Calculated properties

compound; symmetry; case; theory; average volume per atom [Å^3/atom]; observed
In3Hf2NCl2; P-3m1; -; r2SCAN+rVV10; 21.8; -
NiLuP; I41md, no. 109; -; DFT (r2SCAN); 15.9; -
SrTeO3; Cc; no spin; DFT (r2SCAN); 17.6; SrTeO3 (C2): volume 17.89 Å³/atom (295 K, diffraction)
TiPN3; C2/c, no. 15; -; DFT (r2SCAN); 10.5; -
Ga2Te5; I4/m, no. 87; -; r2SCAN+rVV10; 31.4; -
SnGeF4; C2, no. 5; -; optB86b-vdW; 16.6; -
wurtzite GaAs; P63mc; -; r2SCAN+rVV10; 22.5; GaAs (F-43m): volume 22.59 Å³/atom (diffraction)
WZnMg2N4; I-42m, no. 121; -; DFT (r2SCAN); 12.6; -
InRuSc2; Fm-3m, no. 225; -; DFT (PBE); 19.3; InRuSc2 (P4/mmm): volume 19.23 Å³/atom (293 K, diffraction)
ClO2F7; C2, no. 5; -; r2SCAN+rVV10; 13.7; -
Be2CuBS4; Pc, no. 7; -; DFT (r2SCAN); 14.3; -
In2IrLa6; P-62m, no. 189; -; DFT (PBEsol); 29.8; -
BN; P-6m2, no. 187; -; optB86b-vdW; 9.6; BN (F-43m): volume 5.91 Å³/atom (diffraction)
In2Ba3P4; C2/c, no. 15; -; r2SCAN+rVV10; 29.9; -
SnWO3F2; P1; -; DFT (r2SCAN); 15.9; -
AlInTe2; I4/mcm, no. 140; -; rev-vdW-DF2; 30.4; -